Computed values

Within r²SCAN, a neutral vacancy on the Mn sublattice in intermetallic NbWCrMn (F$\bar{4}$3m, no. 216) (supercell size: 32 atoms) is found to have a N(E) within ~0.4 eV of E$_F$ of 0.465 states/eV per atom.
Within BLYP, a (100) slab of intermetallic Co$_3$Ag$_2$Cu$_2$ (I4mm, no. 107) (5.3 Å thick) is found to have a net magnetization of 0.76 μB/atom.
Within HSE, Na3Ba3As2Bi (P-62m) is found to have a mean atomic volume of 32.2 Å^3/atom.
Within GGA-PBEsol, Sn incorporated on the Cr sublattice in breathing pyrochlore CuInCr$_4$S$_8$ (1 in every 8 substituted) is found to have a N(E) within ~0.4 eV of E$_F$ of 0.139 states/eV per atom, a degree of spin polarisation around E$_F$ of -31.74 %, a total magnetization of the cell of 20 Bohr magnetons and a maximum spin magnetic moment on a single atom of 2.747 Bohr magnetons.
Within HSE, Ge incorporated on the Cd sublattice in hawleyite (cadmium sulphide) (1 in every 16 substituted) is found to have a computed widest band gap in the vicinity of the Fermi level of 1.457 eV and a computed E$_{LUMO}$ − E$_{HOMO}$ of 1.457 eV. Experimentally, undoped CdS (cubic, F-43m) has a band gap of 2.41 eV.
Te incorporated on the S sublattice (site 5 of 5) in HgZn$_5$S$_5$Se (P3m1, no. 156) (1 in every 20 substituted) was studied in GGA-PBEsol, where its substitution energy equals 1.17 eV.
Within MACE-MPA-0 (machine-learned potential), vanadyl molybdate (Cm, no. 8) is found to have a bulk modulus of 89 GPa.
ordered AlAs$_{0.25}$P$_{0.75}$ (Pm$\bar{3}$m, no. 221) was studied in SevenNet-0 (machine-learned potential), where its E$_f$ equals -0.37 eV per atom.
Within HSE, Cu incorporated on the Zn sublattice (4-fold site) in intermetallic Sr$_3$Pt$_4$Zn$_4$ (C2/m, no. 12) (1 in every 12 substituted) is found to have a N(E) within ~0.4 eV of E$_F$ of 0.276 states/eV per atom.
trigonal LaYZn₂In₂(112̄0) surface (No. 164) (film thickness 4.6 Å) was studied in r²SCAN, where its N(E) within ~0.2 eV of E$_F$ equals 0.837 states/eV per atom.
Within GGA-PBEsol, a neutral native S interstitial in Cu$_5$Si$_2$S$_7$ (C2, no. 5) (28-atom supercell, elemental reference states) (remark: doubtful: it relaxed to a cell whose proportions differ from the given one's by over 8%) is found to have a formation enthalpy of 2.03 eV.
Sb incorporated on the Ni sublattice in nickel selenide (R$\bar{3}$m, no. 166) (1 in every 14 substituted) was studied in r2SCAN+D3(BJ), where its N(E) within ~0.4 eV of E$_F$ equals 0.732 states/eV per atom.
MgAl2O4 spinel (Fd-3m) was studied in DD-r2SCANH, where its computed widest band gap in the vicinity of the Fermi level equals 9.294 eV and its computed E$_{LUMO}$ − E$_{HOMO}$ equals 9.294 eV.
KCuSe (P63/mmc) was studied in r2SCAN+rVV10, where its mean atomic volume equals 23.5 Å^3/atom. Experiment gives it a volume of 24.06 Å³/atom (diffraction).
S incorporated on the N sublattice (site 1 of 4) in ordered Hf$_{0.125}$Zr$_{0.875}$N (P$\bar{6}$m2, no. 187) (3.12% S doping) was studied in HSE, where its N(E) within ~0.4 eV of E$_F$ equals 0.215 states/eV per atom.
Within MS-PBEl, tin copper oxide (Sn$_3$CuO$_4$) (Amm2, no. 38) is found to have a computed band gap of 0.00 eV.
Ag$_2$Al$_2$Se$_3$S (C2, no. 5) was studied in GGA-PBEsol, where its bulk modulus equals 45 GPa.
Within N12, a (100) slab of Tl$_2$HSBr (P2$_1$/m, no. 11) (6.0 Å thick) is found to have an ionisation energy of 4.76 eV.
Ge incorporated on the Bi sublattice in intermetallic Ti$_6$ZnBi (Pm$\bar{3}$, no. 200) (1 in every 4 substituted) was studied in r²SCAN, where its N(E) within ~0.4 eV of E$_F$ equals 1.269 states/eV per atom.
vanadium molybdenum phosphide (VMoP$_2$) (P$\bar{3}$m1, no. 164) was studied in GGA-PBEsol (remark: without LO-TO splitting), where its highest phonon wavenumber at q = 0 (without LO–TO splitting) equals 448 1/cm.
Within BEEF-vdW, the (11-20) surface of CoNiAl6 (R3m) (6.9 Å film) is found to have a N(E) within ~0.2 eV of E$_F$ of 0.666 states/eV per atom, a degree of spin polarisation around E$_F$ of -32.94 % and a maximum spin magnetic moment on a single atom of 1.642 Bohr magnetons.
Pb substituting for Al (site 3 of 3) in Al4CO4 (Cmc21) (12.5% Pb) was studied in GGA-PBEsol, where its total magnetization of the cell equals 1 Bohr magnetons and its maximum spin magnetic moment on a single atom equals 0.329 Bohr magnetons.
Within GGA-PBEsol, CaIr2B2 (Fddd) is found to have a N(E) within ~0.2 eV of E$_F$ of 0.165 states/eV per atom.
A neutral vacancy on the Pt sublattice (site 2 of 4) in intermetallic Sr$_3$Pt$_8$Zn (Cm, no. 8) (36-atom supercell, elemental reference states) was studied in rev-vdW-DF2 (remark: doubtful: it includes the strain energy of another functional's geometry), where its formation enthalpy equals 2.10 eV.
A neutral W vacancy in TaWSi (Pnma) (24-atom cell) was studied in v2-sregTM, where its N(E) within ~0.4 eV of E$_F$ equals 0.487 states/eV per atom.
A (11$\bar{2}$0) slab of intermetallic SrIrZnSn (R3m, no. 160) (8.8 Å thick) was studied in r2SCAN+SOC, where its surface energy per unit area equals 0.97 J m⁻².
The (10-10) surface of Ca2Pd4InSn (P-3m1) (7.9 Å film) was studied in SevenNet-l3i5 (machine-learned potential), where its surface energy per unit area equals 0.94 J m⁻².
A (100) slab of Cs$_2$CaClI$_3$ (Immm, no. 71) (10.7 Å thick) was studied in mBEEF (remark: doubtful: it includes the strain energy of another functional's geometry), where its surface energy per unit area equals 0.19 J m⁻².
A neutral O vacancy (site 5 of 5) in PbGe4O9 (C2) (28-atom cell, from the pure elements) was studied in GGA-PBEsol, where its formation enthalpy equals 3.24 eV.
A neutral Ga-on-Au antisite (site 2 of 3) in La2Au4Ga3Sb (P-4m2) (30-atom cell, from the pure elements) was studied in SevenNet-l3i5 (machine-learned potential) (remark: doubtful: it relaxed to a cell whose proportions differ from the given one's by over 8%), where its formation enthalpy equals 0.20 eV.
A (001) slab of intermetallic PtPd$_3$Ag$_2$ (P2$_1$/m, no. 11) (8.4 Å thick) was studied in GGA-PBEsol, where its electron work function equals 4.90 eV.
Within GGA-PBEsol, Na2CdSiSe3S (Cm) is found to have a mean atomic volume of 22.6 Å^3/atom.